Relaxed structures from a DFT study of interstitial Ta in GeSe (Pnma)

They can include metastable forms and reference structures, such as a clean host or a free molecule. Learned potentials proposed many of the starting structures, and made any amorphous part.

A periodic cell (Ge24Se24Ta, charge +3), relaxed in HSE06:
49
Lattice="0 -3.7969 -9.0978 0 -11.3908 0 -10.9665 0 -4.5489" pbc="T T T"
Ge -9.682 -14.252 -13.112
Se -9.309 -8.513 -11.501
Se -9.442 -12.272 -11.414
Se -9.298 -4.728 -11.434
Ge -6.91 -12.298 -10.924
Ge -6.721 -8.397 -10.775
Ge -6.817 -4.654 -10.85
Ge -1.382 -8.604 -9.578
Ge -1.434 -12.216 -9.49
Ge -1.332 -4.973 -9.454
Se -3.924 -12.485 -9.224
Se -7.097 -10.364 -9.157
Se -3.935 -8.572 -9.167
Se -7.182 -2.75 -9.209
Se -7.1 -6.542 -9.117
Se -3.844 -4.845 -9.101
Ge -9.622 -2.791 -8.553
Ge -9.541 -6.572 -8.535
Ge -9.593 -10.383 -8.391
Ge -4.826 -10.529 -7.755
Ge -4.197 -6.736 -7.402
Ge -4.182 -2.949 -7.436
Se -1.612 -6.637 -6.851
Se -9.252 -4.676 -6.894
Se -1.677 -2.939 -6.89
Se -9.279 -12.313 -6.82
Se -9.241 -8.452 -6.813
Se -1.817 -10.394 -6.619
Ge -6.823 -12.304 -6.192
Ge -6.795 -8.463 -6.221
Ge -6.768 -4.681 -6.238
Ge -0.793 -12.404 -5.494
Ge -0.489 -8.433 -5.454
Ge -1.291 -4.755 -5.137
Se -7.199 -6.582 -4.573
Se -3.87 -1.299 -4.602
Se -7.174 -10.367 -4.544
Se -3.829 -8.524 -4.481
Se -7.146 -2.806 -4.548
Se -3.738 -4.831 -4.445
Ta -2.623 -10.742 -4.105
Ge -9.689 -6.638 -4.105
Ge -9.642 -2.763 -4.075
Ge -4.806 -10.029 -2.727
Ge -4.078 -6.61 -2.685
Ge -4.08 -3.026 -2.7
Se -1.631 -6.692 -2.19
Se -1.595 -2.928 -2.167
Se -1.336 -10.5 -2.033

A periodic cell (Ge24Se24Ta, charge +2, net moment 1 μB), relaxed in HSE06:
49
Lattice="0 -3.7969 -9.0978 0 -11.3908 0 -10.9665 0 -4.5489" pbc="T T T"
Ge -9.711 -14.265 -13.095
Se -9.427 -12.289 -11.407
Se -9.286 -8.539 -11.446
Se -9.333 -4.749 -11.409
Ge -6.868 -12.38 -10.944
Ge -6.754 -8.419 -10.857
Ge -6.836 -4.699 -10.869
Ge -1.389 -12.17 -9.459
Ge -1.394 -8.574 -9.541
Ge -1.354 -4.975 -9.4
Se -3.883 -12.482 -9.237
Se -7.076 -10.403 -9.21
Se -3.949 -8.541 -9.17
Se -7.126 -6.585 -9.151
Se -7.171 -2.795 -9.207
Se -3.863 -4.801 -9.087
Ge -9.575 -6.596 -8.565
Ge -9.608 -2.803 -8.551
Ge -9.553 -10.387 -8.428
Ge -4.845 -10.493 -7.777
Ge -4.289 -6.699 -7.419
Ge -4.162 -2.906 -7.395
Se -9.248 -4.694 -6.898
Se -9.26 -12.324 -6.841
Se -9.222 -8.466 -6.834
Se -1.669 -2.94 -6.846
Se -1.858 -10.45 -6.718
Se -1.774 -6.716 -6.724
Ge -6.822 -12.29 -6.168
Ge -6.79 -8.511 -6.202
Ge -6.776 -4.686 -6.238
Ge -0.798 -12.366 -5.478
Ge -0.804 -8.651 -5.314
Ge -1.361 -4.794 -5.088
Se -3.809 -12.59 -4.606
Se -7.172 -6.603 -4.583
Se -7.219 -10.381 -4.513
Se -7.161 -2.807 -4.542
Se -3.92 -8.548 -4.366
Se -3.798 -4.77 -4.4
Ge -9.66 -6.605 -4.062
Ta -2.497 -10.631 -4.012
Ge -9.648 -2.822 -4.013
Ge -4.09 -6.566 -2.651
Ge -4.103 -2.891 -2.698
Ge -4.656 -10.111 -2.531
Se -1.629 -6.652 -2.172
Se -1.614 -2.895 -2.141
Se -1.228 -10.491 -1.92

A periodic cell (Ge24Se24Ta, charge +1), relaxed in HSE06:
49
Lattice="0 -3.7969 -9.0978 0 -11.3908 0 -10.9665 0 -4.5489" pbc="T T T"
Ge -9.715 -14.238 -13.083
Se -9.182 -8.496 -11.528
Se -9.421 -12.266 -11.392
Se -9.345 -4.75 -11.433
Ge -6.875 -12.383 -10.941
Ge -6.698 -8.406 -10.898
Ge -6.856 -4.712 -10.868
Ge -1.385 -8.567 -9.557
Ge -1.399 -12.157 -9.418
Ge -1.406 -4.991 -9.34
Se -3.899 -12.464 -9.228
Se -7.084 -10.387 -9.232
Se -3.936 -8.522 -9.178
Se -7.14 -6.603 -9.173
Se -7.183 -2.798 -9.2
Se -3.908 -4.788 -9.102
Ge -9.621 -6.602 -8.632
Ge -9.57 -10.342 -8.461
Ge -9.627 -2.808 -8.543
Ge -4.844 -10.466 -7.786
Ge -4.229 -6.682 -7.402
Ge -4.165 -2.893 -7.382
Se -9.288 -12.296 -6.861
Se -9.237 -8.447 -6.861
Se -9.246 -4.698 -6.899
Se -1.682 -2.938 -6.839
Se -1.792 -10.441 -6.664
Se -1.782 -6.775 -6.695
Ge -6.77 -4.677 -6.278
Ge -6.836 -12.247 -6.221
Ge -6.792 -8.512 -6.239
Ge -0.832 -12.369 -5.44
Ge -1.379 -4.843 -5.124
Ge -0.776 -8.841 -5.033
Se -3.86 -12.587 -4.641
Se -7.135 -6.608 -4.617
Se -7.118 -2.764 -4.596
Se -7.223 -10.367 -4.531
Se -3.806 -4.778 -4.4
Se -3.942 -8.589 -4.325
Ge -9.619 -6.567 -4.069
Ge -9.597 -2.812 -4.086
Ta -2.484 -10.67 -3.941
Ge -4.084 -6.592 -2.664
Ge -4.113 -2.868 -2.722
Ge -4.68 -10.157 -2.509
Se -1.622 -6.667 -2.172
Se -1.618 -2.877 -2.141
Se -1.236 -10.49 -1.839

A periodic cell (Ge24Se24Ta, net moment 1 μB), relaxed in HSE06:
49
Lattice="0 -3.7969 -9.0978 0 -11.3908 0 -10.9665 0 -4.5489" pbc="T T T"
Ge -9.733 -14.234 -13.08
Se -9.192 -8.499 -11.511
Se -9.447 -12.275 -11.381
Se -9.327 -4.743 -11.436
Ge -6.863 -12.364 -10.947
Ge -6.701 -8.422 -10.882
Ge -6.825 -4.705 -10.877
Ge -1.378 -8.591 -9.595
Ge -1.413 -12.202 -9.399
Ge -1.391 -4.951 -9.379
Se -7.089 -10.378 -9.195
Se -3.916 -8.522 -9.163
Se -7.142 -6.596 -9.182
Se -7.164 -2.789 -9.21
Se -3.893 -12.457 -9.141
Se -3.884 -4.791 -9.094
Ge -9.642 -6.609 -8.651
Ge -9.616 -2.793 -8.551
Ge -9.582 -10.334 -8.438
Ge -4.8 -10.456 -7.746
Ge -4.172 -6.678 -7.389
Ge -4.119 -2.91 -7.329
Se -9.245 -8.434 -6.862
Se -9.251 -4.691 -6.916
Se -9.267 -12.3 -6.847
Se -1.64 -2.958 -6.845
Se -1.727 -6.775 -6.698
Se -1.797 -10.412 -6.633
Ge -6.78 -4.681 -6.271
Ge -6.809 -12.253 -6.193
Ge -6.779 -8.502 -6.236
Ge -0.861 -12.366 -5.411
Ge -1.365 -4.859 -5.126
Ge -0.8 -8.867 -4.92
Se -3.831 -12.661 -4.716
Se -7.155 -6.605 -4.609
Se -7.127 -2.776 -4.578
Se -7.224 -10.354 -4.527
Se -4 -8.525 -4.426
Se -3.799 -4.786 -4.423
Ge -9.616 -2.817 -4.078
Ta -2.581 -10.65 -3.951
Ge -9.65 -6.574 -4.046
Ge -4.105 -2.861 -2.773
Ge -4.114 -6.635 -2.738
Ge -4.714 -10.078 -2.592
Se -1.652 -6.715 -2.181
Se -1.611 -2.885 -2.156
Se -1.25 -10.482 -1.854

A periodic cell (Ge24Se24Ta, charge -1), relaxed in HSE06:
49
Lattice="0 -3.7969 -9.0978 0 -11.3908 0 -10.9665 0 -4.5489" pbc="T T T"
Ge -9.804 -14.234 -13.035
Se -9.186 -8.477 -11.528
Se -9.28 -4.742 -11.429
Se -9.54 -12.258 -11.338
Ge -6.905 -12.378 -10.986
Ge -6.674 -8.456 -10.909
Ge -6.723 -4.673 -10.909
Ge -1.206 -12.2 -9.535
Ge -1.468 -4.979 -9.418
Se -7.061 -10.406 -9.248
Se -7.101 -6.607 -9.229
Se -7.16 -2.776 -9.235
Se -3.818 -8.577 -9.134
Se -3.891 -4.773 -8.985
Se -3.624 -12.561 -8.926
Ge -9.609 -6.591 -8.76
Ge -9.511 -10.332 -8.605
Ge -9.601 -2.776 -8.619
Ge -4.293 -10.475 -7.543
Ge -4.052 -6.739 -7.301
Se -9.293 -8.427 -6.972
Se -9.297 -4.684 -6.984
Ge -4.025 -3.018 -6.985
Se -9.319 -12.272 -6.928
Se -1.755 -10.383 -6.713
Se -1.576 -6.74 -6.689
Se -1.529 -2.981 -6.74
Ge -6.848 -8.497 -6.277
Ge -6.846 -4.666 -6.299
Ge -6.868 -12.184 -6.239
Ge -0.925 -12.323 -5.352
Ge -1.42 -4.856 -5.005
Ge -0.807 -8.725 -4.917
Se -4.07 -8.587 -4.892
Se -3.887 -12.493 -4.725
Se -3.905 -4.75 -4.67
Se -7.24 -6.586 -4.648
Se -7.188 -2.744 -4.637
Se -7.336 -10.315 -4.541
Ge -9.657 -2.789 -4.072
Ge -9.702 -6.563 -4.032
Ta -2.671 -10.462 -3.944
Ge -4.188 -2.898 -2.967
Ge -4.243 -7.164 -2.843
Se -1.739 -6.809 -2.311
Se -1.713 -2.862 -2.271
Ge -4.444 -9.689 -2.161
Se -1.263 -10.51 -1.912
Ge -1.376 -4.814 -0.688

A periodic cell (Ge24Se24Ta, charge -2, net moment 1 μB), relaxed in HSE06:
49
Lattice="0 -3.7969 -9.0978 0 -11.3908 0 -10.9665 0 -4.5489" pbc="T T T"
Ge -9.801 -14.238 -13.068
Se -9.229 -8.476 -11.574
Se -9.29 -4.753 -11.469
Se -9.571 -12.246 -11.378
Ge -6.916 -12.373 -11.019
Ge -6.733 -8.479 -10.935
Ge -6.744 -4.683 -10.922
Ge -1.208 -12.214 -9.548
Ge -1.497 -4.928 -9.394
Se -7.104 -10.407 -9.26
Se -7.139 -6.617 -9.253
Se -7.19 -2.777 -9.269
Se -3.833 -8.561 -9.128
Se -3.925 -4.736 -9.004
Se -3.613 -12.534 -8.927
Ge -9.641 -6.622 -8.735
Ge -9.552 -10.379 -8.587
Ge -9.619 -2.783 -8.599
Ge -4.259 -10.436 -7.513
Ge -4.035 -6.712 -7.289
Se -9.291 -8.458 -6.97
Se -9.274 -4.697 -6.966
Ge -4.009 -2.994 -6.97
Se -9.249 -12.312 -6.887
Se -1.768 -10.386 -6.674
Se -1.574 -6.741 -6.717
Se -1.524 -2.943 -6.715
Ge -6.803 -8.522 -6.27
Ge -6.813 -4.691 -6.287
Ge -6.79 -12.217 -6.2
Ge -0.862 -12.267 -5.242
Ge -1.411 -4.857 -5.045
Ge -0.823 -8.79 -4.871
Se -4.132 -8.56 -4.934
Se -3.939 -12.487 -4.7
Se -3.899 -4.74 -4.686
Se -7.213 -6.602 -4.644
Se -7.13 -2.78 -4.601
Se -7.319 -10.331 -4.531
Ge -9.694 -6.563 -4.093
Ge -9.622 -2.789 -4.15
Ta -2.709 -10.446 -3.934
Ge -4.178 -2.9 -2.955
Ge -4.243 -7.156 -2.864
Se -1.739 -6.796 -2.309
Se -1.703 -2.852 -2.249
Ge -4.438 -9.654 -2.132
Se -1.199 -10.505 -1.944
Ge -1.389 -4.814 -0.671

A periodic cell (Ge24Se24Ta, charge +3, net moment 2 μB), relaxed in HSE06:
49
Lattice="0 -3.7969 -9.0978 0 -11.3908 0 -10.9665 0 -4.5489" pbc="T T T"
Ge -9.649 -14.234 -13.079
Se -9.287 -8.523 -11.474
Se -9.317 -12.276 -11.426
Se -9.341 -4.718 -11.418
Ge -6.817 -12.319 -10.791
Ge -6.723 -8.417 -10.773
Ge -6.919 -4.687 -10.748
Ge -1.373 -8.603 -9.587
Ge -1.429 -12.202 -9.43
Ge -1.345 -4.951 -9.421
Se -3.926 -12.483 -9.165
Se -7.072 -10.378 -9.13
Se -3.906 -8.584 -9.145
Se -7.134 -6.573 -9.081
Se -3.846 -4.799 -9.061
Se -7.218 -2.789 -9.104
Ge -9.608 -6.609 -8.479
Ge -9.669 -2.814 -8.475
Ge -9.582 -10.402 -8.399
Ge -4.723 -10.547 -7.707
Ge -4.18 -6.743 -7.381
Ge -4.185 -2.9 -7.361
Se -9.266 -12.311 -6.795
Se -1.71 -10.486 -6.766
Se -9.236 -8.484 -6.791
Se -1.617 -6.634 -6.827
Se -9.285 -4.707 -6.826
Se -1.664 -2.896 -6.755
Ge -6.758 -8.41 -6.256
Ge -6.792 -12.356 -6.228
Ge -6.78 -4.67 -6.224
Ge -0.603 -8.535 -5.507
Ge -0.74 -12.386 -5.409
Ge -1.29 -4.78 -5.064
Se -7.125 -10.378 -4.607
Se -3.806 -8.555 -4.61
Se -7.153 -6.575 -4.559
Se -7.148 -2.798 -4.524
Se -3.997 -12.468 -4.438
Se -3.739 -4.832 -4.411
Ta -2.413 -10.544 -4.144
Ge -9.638 -6.634 -4.095
Ge -9.645 -2.791 -4.052
Ge -5.029 -10.598 -2.966
Ge -4.081 -6.733 -2.749
Ge -4.095 -3.021 -2.664
Se -1.634 -6.71 -2.169
Se -1.612 -2.89 -2.152
Se -1.335 -10.466 -1.959

A periodic cell (Ge24Se24Ta, charge -1, net moment 2 μB), relaxed in HSE06 with forces of up to 0.11 eV/Å left:
49
Lattice="0 -3.7969 -9.0978 0 -11.3908 0 -10.9665 0 -4.5489" pbc="T T T"
Ge -9.755 -10.378 -13.104
Ge -9.695 -6.621 -13.09
Ge -9.81 -14.26 -13.047
Se -9.567 -12.283 -11.353
Se -9.273 -8.522 -11.419
Se -9.268 -4.743 -11.414
Ge -6.862 -12.388 -11.014
Ge -6.721 -8.488 -10.871
Ge -6.704 -4.669 -10.911
Ge -1.434 -4.885 -9.514
Se -7.15 -2.781 -9.254
Se -7.007 -10.439 -9.206
Se -7.089 -6.592 -9.21
Se -3.828 -8.56 -9.133
Se -3.57 -12.562 -8.954
Se -3.862 -4.746 -9.006
Ge -9.56 -6.588 -8.709
Ge -9.479 -10.427 -8.569
Ge -9.583 -2.785 -8.63
Ge -4.319 -10.476 -7.579
Ge -4.071 -6.729 -7.296
Se -9.285 -8.459 -6.981
Se -9.303 -4.695 -6.981
Ge -4.008 -3.021 -7.021
Se -9.23 -12.33 -6.903
Se -1.788 -10.394 -6.729
Se -1.577 -6.695 -6.688
Se -1.52 -2.961 -6.72
Ge -6.857 -4.689 -6.259
Ge -6.838 -8.504 -6.236
Ge -6.795 -12.248 -6.148
Ge -0.853 -12.293 -5.309
Ge -0.954 -8.607 -5.101
Se -4.131 -8.521 -4.964
Ge -1.418 -4.799 -4.966
Se -3.958 -12.466 -4.699
Se -3.908 -4.744 -4.69
Se -7.287 -6.588 -4.615
Se -7.214 -2.812 -4.557
Se -7.336 -10.332 -4.514
Ta -2.739 -10.434 -3.979
Ge -4.198 -2.9 -2.975
Ge -4.25 -7.152 -2.871
Se -1.746 -6.784 -2.326
Se -1.714 -2.851 -2.294
Ge -4.416 -9.672 -2.142
Se -1.16 -10.49 -2.028
Ge -1.384 -4.807 -0.701
Ge -1.166 -8.43 -0.504

A periodic cell (Ge24Se24Ta, charge -1), relaxed in HSE06:
49
Lattice="0 -3.7969 -9.0978 0 -11.3908 0 -10.9665 0 -4.5489" pbc="T T T"
Ge -9.718 -10.368 -13.117
Ge -9.818 -14.252 -13.021
Se -9.183 -8.502 -11.502
Se -9.292 -4.759 -11.409
Se -9.564 -12.263 -11.33
Ge -6.88 -12.416 -10.992
Ge -6.656 -8.469 -10.914
Ge -6.733 -4.692 -10.905
Ge -1.176 -12.19 -9.572
Ge -1.451 -4.957 -9.467
Se -7.019 -10.427 -9.256
Se -7.089 -6.62 -9.229
Se -7.162 -2.794 -9.225
Se -3.824 -8.548 -9.138
Se -3.868 -4.773 -8.992
Se -3.593 -12.566 -8.94
Ge -9.603 -6.606 -8.763
Ge -9.477 -10.356 -8.611
Ge -9.603 -2.789 -8.609
Ge -4.323 -10.47 -7.583
Ge -4.056 -6.72 -7.294
Se -9.282 -8.441 -6.98
Se -9.287 -4.693 -6.981
Ge -4.018 -3.013 -6.986
Se -9.302 -12.288 -6.92
Se -1.784 -10.373 -6.73
Se -1.575 -6.735 -6.662
Se -1.526 -2.986 -6.739
Ge -6.854 -8.514 -6.26
Ge -6.845 -4.681 -6.275
Ge -6.855 -12.195 -6.202
Ge -0.91 -12.311 -5.387
Ge -1.431 -4.845 -4.981
Ge -0.818 -8.694 -4.936
Se -4.092 -8.552 -4.902
Se -3.907 -12.474 -4.734
Se -3.919 -4.726 -4.669
Se -7.251 -6.601 -4.633
Se -7.2 -2.755 -4.611
Se -7.343 -10.322 -4.513
Ta -2.698 -10.429 -3.963
Ge -9.671 -2.81 -4.039
Ge -4.205 -2.869 -2.972
Ge -4.255 -7.147 -2.849
Se -1.747 -6.792 -2.323
Se -1.719 -2.854 -2.289
Ge -4.429 -9.67 -2.137
Se -1.244 -10.498 -1.956
Ge -1.386 -4.794 -0.686

A periodic cell (Ge24Se24Ta, charge -1), relaxed in HSE06:
49
Lattice="0 -3.7969 -9.0978 0 -11.3908 0 -10.9665 0 -4.5489" pbc="T T T"
Ge -9.64 -10.42 -13.058
Se -9.364 -8.441 -11.511
Se -9.585 -4.628 -11.533
Se -9.432 -12.283 -11.385
Ge -7.088 -4.707 -11.255
Ge -7 -12.327 -10.89
Ge -5.762 -8.609 -10.457
Ge -1.523 -12.437 -9.558
Ge -1.467 -8.577 -9.554
Ge -1.507 -4.701 -9.576
Se -7.549 -6.446 -9.341
Se -7.203 -2.841 -9.34
Se -6.915 -10.535 -9.188
Se -3.942 -12.455 -8.97
Se -3.967 -4.845 -9.014
Se -3.893 -8.538 -8.719
Ge -9.413 -10.395 -8.57
Ge -9.644 -2.825 -8.554
Ge -9.816 -6.666 -8.463
Ge -6.867 -5.249 -7.272
Ge -4.314 -2.979 -7.322
Ge -4.097 -10.626 -7.14
Se -1.55 -10.59 -6.954
Ge -4.009 -6.573 -6.977
Se -9.262 -12.259 -6.895
Se -9.347 -4.746 -6.868
Se -9.127 -8.516 -6.845
Se -1.489 -6.615 -6.812
Se -1.794 -2.917 -6.697
Ge -6.772 -7.65 -6.315
Ge -6.787 -12.365 -6.123
Ge -0.461 -8.567 -5.503
Ge -1.378 -12.34 -5.129
Ge -1.295 -4.785 -5.032
Se -3.311 -8.795 -4.738
Se -3.879 -12.396 -4.57
Se -3.785 -4.839 -4.454
Se -7.204 -2.778 -4.512
Se -7.198 -10.485 -4.353
Se -7.098 -6.375 -4.201
Ge -9.676 -2.765 -4.156
Ge -9.733 -10.314 -4.106
Ta -5.533 -8.493 -4.079
Ge -4.117 -2.862 -2.903
Ge -4.411 -10.757 -2.625
Ge -4.387 -6.531 -2.648
Se -1.894 -10.485 -2.212
Se -1.71 -2.891 -2.129
Se -1.974 -6.669 -2.044

A periodic cell (Ge24Se24Ta, charge -3), relaxed in HSE06:
49
Lattice="0 -3.7969 -9.0978 0 -11.3908 0 -10.9665 0 -4.5489" pbc="T T T"
Ge -10.59 -14.35 -12.766
Ge -10.553 -10.178 -12.798
Ta -8.773 -12.282 -12.693
Se -9.4 -8.409 -11.381
Se -9.502 -4.723 -11.346
Ge -6.953 -4.558 -11.179
Ge -6.595 -12.351 -11.103
Ge -6.86 -8.465 -10.912
Se -9.696 -12.187 -10.467
Se -7.334 -6.486 -9.385
Se -6.854 -10.355 -9.251
Se -3.443 -8.683 -9.259
Se -6.901 -2.838 -9.239
Se -3.646 -12.433 -9.097
Se -3.356 -4.783 -9.144
Ge -9.259 -10.363 -8.628
Ge -9.333 -2.913 -8.594
Ge -10.103 -6.717 -8.015
Ge -3.859 -6.762 -7.638
Ge -3.996 -10.439 -7.538
Ge -4.052 -3.046 -7.457
Ge -6.656 -5.429 -7.198
Se -9.204 -12.259 -6.93
Se -1.565 -6.746 -6.784
Se -1.574 -10.505 -6.653
Se -9.152 -4.778 -6.744
Se -1.584 -2.879 -6.563
Se -9.127 -8.419 -6.317
Ge -6.634 -7.865 -6.325
Ge -6.807 -12.175 -6.019
Ge -1.329 -8.514 -5.034
Se -3.964 -4.921 -4.835
Ge -1.458 -12.473 -4.679
Se -4.015 -12.369 -4.676
Ge -1.452 -4.763 -4.74
Se -3.823 -8.702 -4.57
Se -7.106 -2.694 -4.489
Se -7.05 -10.285 -4.201
Se -7.022 -6.606 -4.143
Ge -9.532 -2.772 -4.019
Ge -4.245 -3.03 -3.127
Ge -4.587 -6.879 -2.998
Ge -4.161 -10.552 -2.832
Se -1.716 -2.935 -2.82
Se -1.541 -10.423 -2.366
Se -1.469 -6.605 -2.259
Ge -1.252 -8.563 -0.693
Ge -0.823 -0.873 -0.738
Ge -0.921 -4.685 -0.631

A periodic cell (Ge24Se24Ta, charge +5), relaxed in DD-RSH-CAM:
49
Lattice="0 -3.7969 -9.0978 0 -11.3908 0 -10.9665 0 -4.5489" pbc="T T T"
Ge -9.874 -10.429 -13.188
Se -9.424 -12.377 -11.536
Se -9.377 -8.485 -11.532
Se -9.329 -4.75 -11.459
Ge -6.886 -4.681 -10.824
Ge -6.935 -12.203 -10.739
Ge -6.855 -8.48 -10.732
Ge -1.441 -12.266 -9.497
Ge -1.523 -8.564 -9.54
Ge -1.372 -4.913 -9.478
Se -3.913 -12.465 -9.091
Se -7.526 -10.358 -9.099
Se -4.014 -8.579 -9.091
Se -7.275 -6.574 -9.117
Se -7.294 -2.771 -9.144
Se -3.873 -4.824 -8.899
Ge -9.656 -6.641 -8.493
Ge -9.632 -2.778 -8.45
Ge -9.868 -10.401 -8.252
Ge -4.23 -10.533 -7.457
Ge -4.21 -6.773 -7.258
Ge -4.15 -2.858 -7.263
Se -1.602 -10.495 -7.014
Se -9.42 -4.708 -6.924
Se -9.348 -12.33 -6.773
Se -9.437 -8.46 -6.77
Se -1.56 -6.547 -6.819
Se -1.542 -2.971 -6.75
Ge -6.77 -12.313 -6.305
Ge -6.877 -8.404 -6.288
Ge -6.813 -4.706 -6.225
Ge -0.372 -8.135 -5.452
Ge -0.382 -12.777 -5.354
Ge -1.312 -4.778 -4.997
Se -7.159 -10.379 -4.645
Se -3.599 -8.724 -4.572
Se -7.35 -6.579 -4.562
Se -7.164 -2.804 -4.581
Se -3.614 -12.193 -4.544
Ta -1.598 -10.439 -4.511
Se -3.762 -4.786 -4.48
Ge -9.696 -10.561 -4.083
Ge -9.666 -2.752 -4.142
Ge -4.785 -10.465 -3.179
Ge -4.073 -6.763 -2.863
Ge -4.07 -2.795 -2.859
Se -1.649 -2.864 -2.163
Se -1.675 -6.664 -2.142
Se -1.687 -10.507 -2.046

A periodic cell (Ge24Se24Ta, charge +4, net moment 1 μB), relaxed in DD-RSH-CAM:
49
Lattice="0 -3.7969 -9.0978 0 -11.3908 0 -10.9665 0 -4.5489" pbc="T T T"
Se -9.397 -12.403 -11.575
Se -9.387 -8.503 -11.566
Se -9.311 -4.766 -11.492
Ge -6.864 -4.695 -10.834
Ge -6.908 -12.237 -10.721
Ge -6.884 -8.505 -10.734
Ge -1.522 -12.262 -9.462
Ge -1.543 -8.519 -9.534
Ge -1.394 -4.834 -9.515
Se -7.551 -10.389 -9.092
Se -4.039 -8.504 -9.131
Se -7.308 -6.596 -9.134
Se -7.302 -2.798 -9.138
Se -3.995 -12.371 -8.984
Se -3.876 -4.787 -8.869
Ge -9.694 -6.663 -8.505
Ge -9.651 -2.803 -8.452
Ge -9.873 -10.441 -8.237
Ge -4.261 -10.376 -7.398
Ge -4.191 -6.737 -7.25
Ge -4.139 -2.826 -7.212
Se -1.696 -10.44 -7.039
Se -1.543 -6.554 -6.851
Se -9.408 -4.731 -6.917
Se -9.345 -12.365 -6.756
Se -9.455 -8.487 -6.777
Se -1.516 -2.97 -6.77
Ge -6.772 -12.304 -6.265
Ge -6.897 -8.462 -6.274
Ge -6.81 -4.725 -6.225
Ge -0.392 -8.202 -5.51
Ge -0.342 -12.754 -5.407
Ge -1.289 -4.788 -5.032
Se -3.536 -12.221 -4.588
Se -7.182 -10.393 -4.612
Se -7.358 -6.599 -4.569
Se -7.148 -2.828 -4.569
Ta -1.499 -10.485 -4.521
Se -3.525 -8.701 -4.543
Se -3.74 -4.799 -4.497
Ge -9.658 -2.762 -4.175
Ge -9.695 -10.579 -4.132
Ge -9.88 -6.652 -4.12
Ge -4.487 -10.485 -3.056
Ge -4.055 -6.769 -2.858
Ge -4.043 -2.795 -2.895
Se -1.639 -2.837 -2.184
Se -1.673 -6.645 -2.104
Se -1.963 -10.455 -2.004

A periodic cell (Ge24Se24Ta, charge +3), relaxed in DD-RSH-CAM:
49
Lattice="0 -3.7969 -9.0978 0 -11.3908 0 -10.9665 0 -4.5489" pbc="T T T"
Ge -9.693 -14.251 -13.113
Se -9.303 -8.515 -11.503
Se -9.438 -12.267 -11.419
Se -9.299 -4.73 -11.434
Ge -6.901 -12.291 -10.925
Ge -6.703 -8.395 -10.777
Ge -6.808 -4.652 -10.85
Ge -1.371 -8.604 -9.58
Ge -1.428 -12.217 -9.487
Ge -1.325 -4.97 -9.448
Se -3.927 -12.485 -9.225
Se -7.106 -10.36 -9.154
Se -3.934 -8.573 -9.169
Se -7.188 -2.747 -9.208
Se -7.099 -6.54 -9.115
Se -3.849 -4.845 -9.102
Ge -9.636 -2.791 -8.553
Ge -9.55 -6.571 -8.537
Ge -9.613 -10.384 -8.388
Ge -4.838 -10.529 -7.747
Ge -4.209 -6.737 -7.4
Ge -4.194 -2.949 -7.434
Se -1.613 -6.639 -6.85
Se -9.25 -4.675 -6.891
Se -1.679 -2.941 -6.893
Se -9.28 -12.315 -6.816
Se -9.241 -8.449 -6.81
Se -1.815 -10.398 -6.628
Ge -6.813 -12.303 -6.192
Ge -6.784 -8.463 -6.225
Ge -6.752 -4.678 -6.239
Ge -0.787 -12.406 -5.492
Ge -0.483 -8.439 -5.451
Ge -1.283 -4.755 -5.136
Se -7.196 -6.58 -4.576
Se -3.874 -1.297 -4.604
Se -7.175 -10.364 -4.542
Se -3.832 -8.528 -4.485
Se -7.142 -2.804 -4.543
Se -3.739 -4.83 -4.445
Ta -2.614 -10.74 -4.108
Ge -9.699 -6.636 -4.114
Ge -9.651 -2.764 -4.079
Ge -4.806 -10.046 -2.718
Ge -4.085 -6.615 -2.685
Ge -4.087 -3.022 -2.698
Se -1.629 -6.694 -2.194
Se -1.594 -2.922 -2.169
Se -1.326 -10.501 -2.03

A periodic cell (Ge24Se24Ta, charge +2, net moment 1 μB), relaxed in DD-RSH-CAM:
49
Lattice="0 -3.7969 -9.0978 0 -11.3908 0 -10.9665 0 -4.5489" pbc="T T T"
Ge -9.721 -14.265 -13.095
Se -9.422 -12.286 -11.41
Se -9.294 -8.54 -11.445
Se -9.334 -4.75 -11.406
Ge -6.858 -12.375 -10.945
Ge -6.744 -8.419 -10.857
Ge -6.826 -4.699 -10.871
Ge -1.381 -12.172 -9.457
Ge -1.383 -8.574 -9.542
Ge -1.346 -4.974 -9.395
Se -3.885 -12.483 -9.237
Se -7.084 -10.403 -9.207
Se -3.95 -8.543 -9.174
Se -7.175 -2.794 -9.206
Se -7.125 -6.585 -9.147
Se -3.866 -4.803 -9.09
Ge -9.586 -6.594 -8.566
Ge -9.622 -2.804 -8.552
Ge -9.57 -10.385 -8.425
Ge -4.856 -10.492 -7.767
Ge -4.304 -6.701 -7.422
Ge -4.175 -2.908 -7.393
Se -9.246 -4.692 -6.895
Se -9.261 -12.326 -6.838
Se -9.22 -8.462 -6.83
Se -1.672 -2.942 -6.848
Se -1.849 -10.45 -6.723
Se -1.775 -6.714 -6.727
Ge -6.812 -12.289 -6.166
Ge -6.778 -8.511 -6.202
Ge -6.761 -4.683 -6.238
Ge -0.791 -12.37 -5.474
Ge -0.788 -8.641 -5.322
Ge -1.353 -4.793 -5.086
Se -3.818 -12.588 -4.612
Se -7.172 -6.6 -4.582
Se -7.217 -10.379 -4.508
Se -7.16 -2.805 -4.535
Se -3.915 -8.553 -4.374
Se -3.799 -4.771 -4.4
Ge -9.674 -6.606 -4.069
Ta -2.491 -10.633 -4.017
Ge -9.66 -2.82 -4.017
Ge -4.097 -6.574 -2.651
Ge -4.111 -2.889 -2.697
Ge -4.653 -10.125 -2.523
Se -1.627 -6.654 -2.176
Se -1.611 -2.891 -2.144
Se -1.222 -10.494 -1.919
